Computed values

When Sc3NiC4 in Immm (wavelength: 550, thickness: 10) is calculated with DFT-r2SCAN, the minimum plasma frequency over polarization directions is 1.61 eV, the R at 550 nm is 43 %, the plasmonic quality factor −ε1/ε2 at 550 nm is 0.00, the lightness index L* is 71, the colour coordinate a* is 2 and the CIELAB yellow-blue coordinate b* is 7.
When BaAuTlPb2 in I4mm is calculated with DFT-r2SCAN, the net spin moment is 0.00 μ_B/atom.
When BiOCl (tetragonal, P4/nmm) is measured, the band gap is 3.44 eV (powder, UV-vis diffuse reflectance). We ran DFT-HSE06 on BiOCl in Pnma and found that its theoretical band gap is 4.06 eV.
We ran DFT-HSE06 on LaHTe in P4/nmm and found that its theoretical band gap is 0.55 eV.
We ran DFT-r2SCAN on PtAlGe in F-43m and found that its average volume per atom is 17.3 A^3/atom.
We ran r2SCAN+rVV10 on Ag3SbSe3 in R3c and found that its mass density is 6.73 g/cm3, its decomposition energy ΔEd (compound minus competing phases) is 23 meV/atom and its cohesive energy is 3.08 eV per atom.
When Nb3TeCl7 in P3m1 is calculated with r2SCAN+rVV10, the net spin moment is 0.00 μ_B/atom.
We ran r2SCAN+rVV10 on La3ZrSb5 in P6_3/mcm and found that its largest intraband plasma frequency is 4.64 eV and its plasma frequency ratio (largest/intermediate) is 2.6.
We ran r2SCAN+rVV10 on Sr2Mg2SbAs3 in Imm2 and found that its enthalpy of formation is -1.00 eV per atom.
We ran DFT-r2SCAN on K2TlCl3 in P4/mmm and found that its r2SCAN electronic dielectric constant is 3.23.
We ran DFT-r2SCAN on KCdSb in P2_13 and found that its theoretical band gap is 1.02 eV.
When CaMgP2O7 in C2 is calculated with DFT-r2SCAN, the average volume per atom is 11.6 A^3/atom.
Experiment gives Na2LiAlF6 (P21/c) a volume of 10.63 Å³/atom (293 K, diffraction). When Na2LiAlF6 in I4_1/acd is calculated with PBE0, the average volume per atom is 12.0 A^3/atom.
When Rh3Pb3Sn4 in Im-3m is calculated with DFT-r2SCAN, the enthalpy of formation is -0.27 eV per atom.
We ran r2SCAN+rVV10 on LiAs4O6Br in C2/m and found that its net spin moment is 0.00 μ_B/atom.
Experimentally, KBH4 (F-43m) has a formation enthalpy of -227 kJ/mol (cubic, 298 K). We ran DFT-r2SCAN on alpha-KBH4 in F-43m and found that its enthalpy of formation is -0.45 eV per atom.